Within hybrid DFT (HSE06), antifluorite dimagnesium germanide (space group #225) is found to have a lattice thermal conductivity along a at 300 K by the Boltzmann equation in HSE06 of 9.50 W/(m K), a lattice thermal conductivity along b at 300 K by the Boltzmann equation in HSE06 of 9.50 W/(m K), a lattice thermal conductivity along c at 300 K by the Boltzmann equation in HSE06 of 9.50 W/(m K), a free path beyond which half of the heat is carried at 300 K by the Boltzmann equation in HSE06 of 14.4 nm, a mean lattice thermal conductivity with one isotope of each element at 300 K by the Boltzmann equation in HSE06 of 10.09 W/(m K) and a share of the heat-carrying phonons' scattering that is by four-phonon collisions at 300 K by the Boltzmann equation in HSE06 of 7.4 %. In experiments on Mg2Ge (Fm-3m), the thermal conductivity is 6.6 W/(m K) (300 K) and the thermal conductivity is 0.1 W/(cm K) (298 K, modulated Angström method). CdAl4As4Se (space group #160) was studied in hybrid DFT (HSE06), where its lattice thermal conductivity along a at 300 K by the Boltzmann equation in HSE06 equals 21.46 W/(m K), its lattice thermal conductivity along b at 300 K by the Boltzmann equation in HSE06 equals 21.46 W/(m K), its lattice thermal conductivity along c at 300 K by the Boltzmann equation in HSE06 equals 5.89 W/(m K), its free path beyond which half of the heat is carried at 300 K by the Boltzmann equation in HSE06 equals 78.9 nm, its mean lattice thermal conductivity with one isotope of each element at 300 K by the Boltzmann equation in HSE06 equals 16.41 W/(m K) and its share of the heat-carrying phonons' scattering that is by four-phonon collisions at 300 K by the Boltzmann equation in HSE06 equals 15.2 %. Zn3InGaO6 (space group #160) was studied in hybrid DFT (HSE06), where its lattice thermal conductivity along a at 300 K by the Boltzmann equation in HSE06 equals 28.77 W/(m K), its lattice thermal conductivity along b at 300 K by the Boltzmann equation in HSE06 equals 28.77 W/(m K), its lattice thermal conductivity along c at 300 K by the Boltzmann equation in HSE06 equals 15.83 W/(m K), its free path beyond which half of the heat is carried at 300 K by the Boltzmann equation in HSE06 equals 130.9 nm, its mean lattice thermal conductivity with one isotope of each element at 300 K by the Boltzmann equation in HSE06 equals 25.43 W/(m K) and its share of the heat-carrying phonons' scattering that is by four-phonon collisions at 300 K by the Boltzmann equation in HSE06 equals 6.6 %. Cu2MgSiTe4 (space group #121) was studied in hybrid DFT (HSE06), where its lattice thermal conductivity along a at 300 K by the Boltzmann equation in HSE06 equals 5.79 W/(m K), its lattice thermal conductivity along b at 300 K by the Boltzmann equation in HSE06 equals 5.79 W/(m K), its lattice thermal conductivity along c at 300 K by the Boltzmann equation in HSE06 equals 4.82 W/(m K), its free path beyond which half of the heat is carried at 300 K by the Boltzmann equation in HSE06 equals 115.5 nm, its mean lattice thermal conductivity with one isotope of each element at 300 K by the Boltzmann equation in HSE06 equals 5.57 W/(m K) and its share of the heat-carrying phonons' scattering that is by four-phonon collisions at 300 K by the Boltzmann equation in HSE06 equals 17.2 %. Within hybrid DFT (HSE06), SrCa2O3 (space group #164) is found to have a lattice thermal conductivity along a at 300 K by the Boltzmann equation in HSE06 of 9.14 W/(m K), a lattice thermal conductivity along b at 300 K by the Boltzmann equation in HSE06 of 9.14 W/(m K), a lattice thermal conductivity along c at 300 K by the Boltzmann equation in HSE06 of 7.78 W/(m K), a free path beyond which half of the heat is carried at 300 K by the Boltzmann equation in HSE06 of 29.0 nm, a mean lattice thermal conductivity with one isotope of each element at 300 K by the Boltzmann equation in HSE06 of 8.76 W/(m K) and a share of the heat-carrying phonons' scattering that is by four-phonon collisions at 300 K by the Boltzmann equation in HSE06 of 6.9 %. Li5NbO5 (space group #12) was studied in hybrid DFT (HSE06), where its lattice thermal conductivity along a at 300 K by the Boltzmann equation in HSE06 equals 2.30 W/(m K), its lattice thermal conductivity along b at 300 K by the Boltzmann equation in HSE06 equals 5.41 W/(m K), its lattice thermal conductivity along c at 300 K by the Boltzmann equation in HSE06 equals 2.50 W/(m K), its free path beyond which half of the heat is carried at 300 K by the Boltzmann equation in HSE06 equals 5.7 nm, its mean lattice thermal conductivity with one isotope of each element at 300 K by the Boltzmann equation in HSE06 equals 3.43 W/(m K) and its share of the heat-carrying phonons' scattering that is by four-phonon collisions at 300 K by the Boltzmann equation in HSE06 equals 19.7 %. Within hybrid DFT (HSE06), wurtzite aluminium nitride (space group #186) is found to have a lattice thermal conductivity along a at 300 K by the Boltzmann equation in HSE06 of 343.39 W/(m K), a lattice thermal conductivity along b at 300 K by the Boltzmann equation in HSE06 of 343.39 W/(m K), a lattice thermal conductivity along c at 300 K by the Boltzmann equation in HSE06 of 312.02 W/(m K), a free path beyond which half of the heat is carried at 300 K by the Boltzmann equation in HSE06 of 260.1 nm, a mean lattice thermal conductivity with one isotope of each element at 300 K by the Boltzmann equation in HSE06 of 333.25 W/(m K) and a share of the heat-carrying phonons' scattering that is by four-phonon collisions at 300 K by the Boltzmann equation in HSE06 of 2.1 %. When AlN (P63mc) is measured, the thermal conductivity is 285 W/(m K) (hexagonal) and the thermal conductivity is 260 W/(m K) (wurtzite). Ba3FeNb2O9 (space group P-3m1) was studied in hybrid DFT (HSE06) (remark: without scattering by spins, k-mesh untested), where its lattice thermal conductivity along a at 300 K by the Boltzmann equation in HSE06 equals 3.78 W/(m K), its lattice thermal conductivity along b at 300 K by the Boltzmann equation in HSE06 equals 3.80 W/(m K), its lattice thermal conductivity along c at 300 K by the Boltzmann equation in HSE06 equals 3.44 W/(m K), its mean lattice thermal conductivity with one isotope of each element at 300 K by the Boltzmann equation in HSE06 equals 3.69 W/(m K) and its lattice thermal conductivity in its best direction at 300 K by the Boltzmann equation in HSE06 equals 3.92 W/(m K). Nd2MgSnO6 (space group #14) was studied in hybrid DFT (HSE06), where its lattice thermal conductivity along a at 300 K by the Boltzmann equation in HSE06 equals 5.10 W/(m K), its lattice thermal conductivity along b at 300 K by the Boltzmann equation in HSE06 equals 4.41 W/(m K), its lattice thermal conductivity along c at 300 K by the Boltzmann equation in HSE06 equals 4.85 W/(m K), its free path beyond which half of the heat is carried at 300 K by the Boltzmann equation in HSE06 equals 62.6 nm, its mean lattice thermal conductivity with one isotope of each element at 300 K by the Boltzmann equation in HSE06 equals 4.81 W/(m K) and its share of the heat-carrying phonons' scattering that is by four-phonon collisions at 300 K by the Boltzmann equation in HSE06 equals 6.5 %. Ti3SnO8 (space group #3) was studied in hybrid DFT (HSE06), where its lattice thermal conductivity along a at 300 K by the Boltzmann equation in HSE06 equals 7.88 W/(m K), its lattice thermal conductivity along b at 300 K by the Boltzmann equation in HSE06 equals 5.37 W/(m K), its lattice thermal conductivity along c at 300 K by the Boltzmann equation in HSE06 equals 9.05 W/(m K), its free path beyond which half of the heat is carried at 300 K by the Boltzmann equation in HSE06 equals 38.2 nm, its mean lattice thermal conductivity with one isotope of each element at 300 K by the Boltzmann equation in HSE06 equals 7.48 W/(m K) and its share of the heat-carrying phonons' scattering that is by four-phonon collisions at 300 K by the Boltzmann equation in HSE06 equals 5.0 %. Within hybrid DFT (HSE06), V8O (space group #136) (remark: without scattering by electrons; metallic, and in good metals electrons carry most of the heat; the lattice part leaves out scattering by electrons, so may be too high) is found to have a lattice thermal conductivity along a at 300 K by the Boltzmann equation in HSE06 of 19.54 W/(m K), a lattice thermal conductivity along b at 300 K by the Boltzmann equation in HSE06 of 19.54 W/(m K), a lattice thermal conductivity along c at 300 K by the Boltzmann equation in HSE06 of 41.68 W/(m K), a mean lattice thermal conductivity with one isotope of each element at 300 K by the Boltzmann equation in HSE06 of 26.94 W/(m K) and a lattice thermal conductivity in its best direction at 300 K by the Boltzmann equation in HSE06 of 41.68 W/(m K). ZnPtO3 (space group #148) was studied in hybrid DFT (HSE06), where its lattice thermal conductivity along a at 300 K by the Boltzmann equation in HSE06 equals 15.48 W/(m K), its lattice thermal conductivity along b at 300 K by the Boltzmann equation in HSE06 equals 15.48 W/(m K), its lattice thermal conductivity along c at 300 K by the Boltzmann equation in HSE06 equals 7.55 W/(m K), its free path beyond which half of the heat is carried at 300 K by the Boltzmann equation in HSE06 equals 55.3 nm, its mean lattice thermal conductivity with one isotope of each element at 300 K by the Boltzmann equation in HSE06 equals 13.01 W/(m K) and its share of the heat-carrying phonons' scattering that is by four-phonon collisions at 300 K by the Boltzmann equation in HSE06 equals 11.9 %. NaCu3O2 (space group #72) was studied in hybrid DFT (HSE06), where its lattice thermal conductivity along a at 300 K by the Boltzmann equation in HSE06 equals 4.17 W/(m K), its lattice thermal conductivity along b at 300 K by the Boltzmann equation in HSE06 equals 6.76 W/(m K), its lattice thermal conductivity along c at 300 K by the Boltzmann equation in HSE06 equals 8.23 W/(m K), its free path beyond which half of the heat is carried at 300 K by the Boltzmann equation in HSE06 equals 21.9 nm, its mean lattice thermal conductivity with one isotope of each element at 300 K by the Boltzmann equation in HSE06 equals 6.48 W/(m K) and its share of the heat-carrying phonons' scattering that is by four-phonon collisions at 300 K by the Boltzmann equation in HSE06 equals 15.6 %. La2Pt2O7 (space group #227) was studied in hybrid DFT (HSE06), where its lattice thermal conductivity along a at 300 K by the Boltzmann equation in HSE06 equals 13.09 W/(m K), its lattice thermal conductivity along b at 300 K by the Boltzmann equation in HSE06 equals 13.09 W/(m K), its lattice thermal conductivity along c at 300 K by the Boltzmann equation in HSE06 equals 13.09 W/(m K), its free path beyond which half of the heat is carried at 300 K by the Boltzmann equation in HSE06 equals 134.5 nm, its mean lattice thermal conductivity with one isotope of each element at 300 K by the Boltzmann equation in HSE06 equals 13.11 W/(m K) and its share of the heat-carrying phonons' scattering that is by four-phonon collisions at 300 K by the Boltzmann equation in HSE06 equals 5.1 %. CrVO4-type GaPO4 (space group Cmcm) was studied in hybrid DFT (HSE06), where its lattice thermal conductivity along a at 300 K by the Boltzmann equation in HSE06 equals 7.80 W/(m K), its lattice thermal conductivity along b at 300 K by the Boltzmann equation in HSE06 equals 7.99 W/(m K), its lattice thermal conductivity along c at 300 K by the Boltzmann equation in HSE06 equals 5.21 W/(m K), its free path beyond which half of the heat is carried at 300 K by the Boltzmann equation in HSE06 equals 24.7 nm, its mean lattice thermal conductivity with one isotope of each element at 300 K by the Boltzmann equation in HSE06 equals 7.04 W/(m K) and its share of the heat-carrying phonons' scattering that is by four-phonon collisions at 300 K by the Boltzmann equation in HSE06 equals 9.2 %. Within hybrid DFT (HSE06), Ca3UO6 (tricalcium uranate) (space group #148) is found to have a lattice thermal conductivity along a at 300 K by the Boltzmann equation in HSE06 of 5.58 W/(m K), a lattice thermal conductivity along b at 300 K by the Boltzmann equation in HSE06 of 5.58 W/(m K), a lattice thermal conductivity along c at 300 K by the Boltzmann equation in HSE06 of 5.51 W/(m K), a free path beyond which half of the heat is carried at 300 K by the Boltzmann equation in HSE06 of 44.4 nm, a mean lattice thermal conductivity with one isotope of each element at 300 K by the Boltzmann equation in HSE06 of 5.57 W/(m K) and a share of the heat-carrying phonons' scattering that is by four-phonon collisions at 300 K by the Boltzmann equation in HSE06 of 3.6 %. LiAlSe2 (lithium aluminum diselenide) (space group #122) was studied in hybrid DFT (HSE06), where its lattice thermal conductivity along a at 300 K by the Boltzmann equation in HSE06 equals 10.97 W/(m K), its lattice thermal conductivity along b at 300 K by the Boltzmann equation in HSE06 equals 10.97 W/(m K), its lattice thermal conductivity along c at 300 K by the Boltzmann equation in HSE06 equals 14.48 W/(m K), its free path beyond which half of the heat is carried at 300 K by the Boltzmann equation in HSE06 equals 144.8 nm, its mean lattice thermal conductivity with one isotope of each element at 300 K by the Boltzmann equation in HSE06 equals 12.81 W/(m K) and its share of the heat-carrying phonons' scattering that is by four-phonon collisions at 300 K by the Boltzmann equation in HSE06 equals 12.5 %. CuGaSnS4 (space group #82) was studied in hybrid DFT (HSE06), where its lattice thermal conductivity along a at 300 K by the Boltzmann equation in HSE06 equals 8.50 W/(m K), its lattice thermal conductivity along b at 300 K by the Boltzmann equation in HSE06 equals 8.50 W/(m K), its lattice thermal conductivity along c at 300 K by the Boltzmann equation in HSE06 equals 11.83 W/(m K), its free path beyond which half of the heat is carried at 300 K by the Boltzmann equation in HSE06 equals 146.1 nm, its mean lattice thermal conductivity with one isotope of each element at 300 K by the Boltzmann equation in HSE06 equals 9.83 W/(m K) and its share of the heat-carrying phonons' scattering that is by four-phonon collisions at 300 K by the Boltzmann equation in HSE06 equals 21.0 %. Within hybrid DFT (HSE06), CaGe4O9 (space group #5) is found to have a lattice thermal conductivity along a at 300 K by the Boltzmann equation in HSE06 of 4.10 W/(m K), a lattice thermal conductivity along b at 300 K by the Boltzmann equation in HSE06 of 3.14 W/(m K), a lattice thermal conductivity along c at 300 K by the Boltzmann equation in HSE06 of 7.77 W/(m K), a free path beyond which half of the heat is carried at 300 K by the Boltzmann equation in HSE06 of 22.9 nm, a mean lattice thermal conductivity with one isotope of each element at 300 K by the Boltzmann equation in HSE06 of 4.79 W/(m K) and a share of the heat-carrying phonons' scattering that is by four-phonon collisions at 300 K by the Boltzmann equation in HSE06 of 5.5 %. Within hybrid DFT (HSE06), MgInF5 (space group #15) is found to have a lattice thermal conductivity along a at 300 K by the Boltzmann equation in HSE06 of 3.77 W/(m K), a lattice thermal conductivity along b at 300 K by the Boltzmann equation in HSE06 of 2.43 W/(m K), a lattice thermal conductivity along c at 300 K by the Boltzmann equation in HSE06 of 2.05 W/(m K), a free path beyond which half of the heat is carried at 300 K by the Boltzmann equation in HSE06 of 12.7 nm, a mean lattice thermal conductivity with one isotope of each element at 300 K by the Boltzmann equation in HSE06 of 2.89 W/(m K) and a share of the heat-carrying phonons' scattering that is by four-phonon collisions at 300 K by the Boltzmann equation in HSE06 of 19.5 %. CuHg2BS4 (space group #82) was studied in hybrid DFT (HSE06), where its lattice thermal conductivity along a at 300 K by the Boltzmann equation in HSE06 equals 1.19 W/(m K), its lattice thermal conductivity along b at 300 K by the Boltzmann equation in HSE06 equals 1.19 W/(m K), its lattice thermal conductivity along c at 300 K by the Boltzmann equation in HSE06 equals 0.94 W/(m K), its free path beyond which half of the heat is carried at 300 K by the Boltzmann equation in HSE06 equals 55.8 nm, its mean lattice thermal conductivity with one isotope of each element at 300 K by the Boltzmann equation in HSE06 equals 1.12 W/(m K) and its share of the heat-carrying phonons' scattering that is by four-phonon collisions at 300 K by the Boltzmann equation in HSE06 equals 23.9 %. Within hybrid DFT (HSE06), Ta2O5 (tantalum(V) oxide) (space group #59) is found to have a lattice thermal conductivity along a at 300 K by the Boltzmann equation in HSE06 of 11.53 W/(m K), a lattice thermal conductivity along b at 300 K by the Boltzmann equation in HSE06 of 5.89 W/(m K), a lattice thermal conductivity along c at 300 K by the Boltzmann equation in HSE06 of 19.04 W/(m K), a free path beyond which half of the heat is carried at 300 K by the Boltzmann equation in HSE06 of 18.2 nm, a mean lattice thermal conductivity with one isotope of each element at 300 K by the Boltzmann equation in HSE06 of 12.17 W/(m K) and a share of the heat-carrying phonons' scattering that is by four-phonon collisions at 300 K by the Boltzmann equation in HSE06 of 9.3 %. Experimentally, Ta2O5 (phase not stated) has a thermal conductivity of 0.2 W/(m K) (thin film coating, photothermal displacement). PtTeO4 (space group #84) was studied in hybrid DFT (HSE06), where its lattice thermal conductivity along a at 300 K by the Boltzmann equation in HSE06 equals 5.22 W/(m K), its lattice thermal conductivity along b at 300 K by the Boltzmann equation in HSE06 equals 5.22 W/(m K), its lattice thermal conductivity along c at 300 K by the Boltzmann equation in HSE06 equals 6.80 W/(m K), its free path beyond which half of the heat is carried at 300 K by the Boltzmann equation in HSE06 equals 31.2 nm, its mean lattice thermal conductivity with one isotope of each element at 300 K by the Boltzmann equation in HSE06 equals 5.78 W/(m K) and its share of the heat-carrying phonons' scattering that is by four-phonon collisions at 300 K by the Boltzmann equation in HSE06 equals 22.9 %. Within hybrid DFT (HSE06), Ca3AlAs3 (space group #62) is found to have a lattice thermal conductivity along a at 300 K by the Boltzmann equation in HSE06 of 1.70 W/(m K), a lattice thermal conductivity along b at 300 K by the Boltzmann equation in HSE06 of 3.49 W/(m K), a lattice thermal conductivity along c at 300 K by the Boltzmann equation in HSE06 of 1.45 W/(m K), a free path beyond which half of the heat is carried at 300 K by the Boltzmann equation in HSE06 of 14.8 nm, a mean lattice thermal conductivity with one isotope of each element at 300 K by the Boltzmann equation in HSE06 of 2.23 W/(m K) and a share of the heat-carrying phonons' scattering that is by four-phonon collisions at 300 K by the Boltzmann equation in HSE06 of 6.0 %.